First-principles data

Formula & Symmetry & Case & observed & Method & Remark & Result \\
\hline
RbKBaSrCl6 & R3 & - & - & PET-OMAD-S+D3(BJ) (machine-learned potential) & - & volume 33.4 Å³/atom \\
TiV6Ga & Amm2 & - & - & DFT (PBEsol) & without LO-TO splitting & highest zone-center phonon 314 cm-1 \\
Ru2Al3 & P-3m1 & - & - & AM05 & - & density of states within about 0.2 eV of the Fermi level 0.372 states/eV per atom \\
LaRuIrGa2 & I-4m2 & - & - & PET-OMat-S (machine-learned potential) & - & lowest optical phonon at the zone centre (negative if imaginary) 86.36 cm⁻¹ \\
MgZn2O3 & Imm2 & - & MgZn2O3 (alloy, P63mc): band gap = 3.99 eV (film, optical transmission) & AM05 & - & computed band gap 1.50 eV \\
SrPdBr6 & R-3 & - & - & PET-MAD-S 1.6+D3(BJ) (machine-learned potential) & - & volume 29.7 Å³/atom \\
ScAsO3 & R3m & cell parameters taken from YAsO3 & - & r²SCAN+D3(BJ)-ATM & - & static dielectric constant 26.1 \\
rock-salt ZrN & Fm-3m & - & volume = 11.99 Å³/atom (diffraction) & r2SCAN meta-GGA & - & volume 12.1 Å³/atom \\
TiS2 & P42/mnm & pressurized to 6 GPa & TiS2 (P-3m1): band gap = 0.3 eV (give or take 0.1, an indirect gap, at an unstated temperature, by angle-resolved photoemission, on a nearly stoichiometric sample) & HISS & doubtful & computed band gap 0.48 eV \\
Ga3AlP2Sb2 & Cmm2 & +4.5% uniaxial strain along [001], other dimensions held & - & HSE06 hybrid DFT & - & mean distance to the nearest neighbour 2.506 Å; shortest distance from P to its first shell of neighbours 2.453 Å; longest distance from P to its first shell of neighbours 2.470 Å \\
Lu2NbVO8 & I-4 & - & - & DFT (PBEsol) & - & electron effective mass 2.78 m_e \\
GaPSSe3 & P1 & biaxially strained by +1% in the (001) plane & - & AM05 & - & computed band gap 1.66 eV \\
ScCo3B2 & P6/mmm & +2% uniaxial strain along [11-20] & - & r2SCAN meta-GGA & without LO-TO splitting & highest zone-center phonon 670 cm-1 \\
BaMg2As2 & P-3m1 & cell parameters taken from BaMg2P2 & - & DD-RSH-CAM & - & computed smallest direct gap 2.363 eV \\
B7N4Sb3 & I-4m2 & - & - & SCAN+rVV10 & - & density of states within about 0.4 eV of the Fermi level 0.186 states/eV per atom \\
N2Se3O & Cc & - & - & r²SCAN+D3(BJ) & without LO-TO splitting & highest zone-center phonon 855 cm-1 \\